magnesium metagermanate in #12, (001)-plane biaxial strain: +1.5% by PBEsol → calculated band gap 2.53 eV; vs lab value: unstrained MgGeO3 (Pbca): optical gap 5.68 eV (polycrystal, 295 K, diffuse reflectance)
ordered MnSe0.25Te0.75 in #99, (001) in-plane biaxial strain of +1%, no out-of-plane cell relaxation by PBE → calculated band gap 0.48 eV
ordered Sn1.5Ge0.5SiN4 in #6, (001)-plane biaxial strain: +1.5% by HSE06@PBE → calculated band gap 2.63 eV
AlGaS3 in #167 by HSE06@PBE → calculated band gap 2.16 eV
ordered Ge1.5Si1.5N4 in #146, (0001)-plane biaxial strain: +1% by HSE06@PBE → calculated band gap 4.03 eV
BAl5N5P in #156 by rVV10 → calculated band gap 1.69 eV
cobalt monoboride in #62 by r2SCAN → calculated band gap 0.00 eV; vs lab value: band gap 0 eV (a metal, no gap)
Sn2Al in I4/mmm by WC → calculated band gap 0.00 eV
MgZnO2 in R-3m by HSE06@PBE → calculated band gap 4.17 eV; vs lab value: MgZnO2 (alloy, P63mc): band gap 4.5 eV (film)
B1 sodium bromide by GW (G₀W₀@LDA) → calculated band gap 6.55 eV; vs lab value: band gap 7.5 eV (rock-salt, approximate)
tetragonal SrHfO3 in I4/mcm by HSE06@PBE → calculated band gap 5.89 eV; vs lab value: SrHfO3 (cubic perovskite, Pm-3m): band gap 6.1 eV
SrAl2TiO6 in P4/mmm by PBEsol → calculated band gap 0.38 eV
ordered RbGeCl1.5Br1.5 in #115 by LDA → calculated band gap 0.38 eV
ScAuO2 in #123, same cell size and shape as AuAlO2 by rVV10 → calculated band gap 0.00 eV
rutile SnO2 in P42/mnm by LDA → calculated band gap 1.15 eV; vs lab value: band gap 3.8 eV (rutile, powder, UV-vis-NIR diffuse reflectance)
AgCaGe in #189, (0001)-plane biaxial strain: +0.5% by vdW-DF-C09 → calculated band gap 0.00 eV
CuSc in #221, same cell size and shape as YCu by LDA → calculated band gap 0.00 eV; vs lab value: unstrained CuSc (CsCl type, Pm-3m): band gap 0 eV (a metal, no gap)
MoTaS3Se in #156, (0001)-plane biaxial strain: +0.8% by LDA → calculated band gap 0.00 eV
Al2Nb in #225 by r2SCAN → calculated band gap 0.00 eV
Hf2ScKO6 in #38 by r²SCAN+D3(BJ) → calculated band gap 4.00 eV
ordered Mg0.25Cd0.25Zn0.5O in #25, (100) in-plane biaxial strain of -3%, no out-of-plane cell relaxation by HSE06@PBE → calculated band gap 2.56 eV
Al2GaSb2As in #44, (001)-plane biaxial strain: +1.5% by HSE06@PBE → calculated band gap 1.06 eV
ScTaO4 in P21 by HSE06 → calculated band gap 4.72 eV
tetragonal calcium chloride by HSE06@PBE → calculated band gap 7.00 eV; vs lab value: CaCl2 (Pnnm): band gap 10.5 eV (single crystal, XPS and quantum yield)
cubic BaZrO3 in Pm-3m, at 3 GPa by PBE0@PBE → calculated band gap 5.73 eV; vs lab value: BaZrO3 (cubic perovskite, Pm-3m) at ambient pressure: band gap 5.3 eV
cadmium sulfide in #187 by PBE+D3(BJ) → calculated band gap 0.00 eV; vs lab value: CdS (β): band gap 2.5 eV (single crystal)
V4SrCs2O12 in #123, +3% axial strain along [001] at fixed cross-section by PBEsol → calculated band gap 2.56 eV
ordered In0.5Ga0.25Al0.25N in #6, ε_[010] = +2%, uniaxial by PBEsol → calculated band gap 0.60 eV
AlGa2In3Sb6 in #8 by HSE03 → calculated band gap 0.46 eV
scandium aluminate in #140, under an applied pressure of 6 GPa by PBE+rVV10L → calculated band gap 2.73 eV
Ge5SnN8 in I-4 by PBE → calculated band gap 1.05 eV
CuMg4Se5 in #139, (001)-plane biaxial strain: +0.75% by PBEsol → calculated band gap 0.00 eV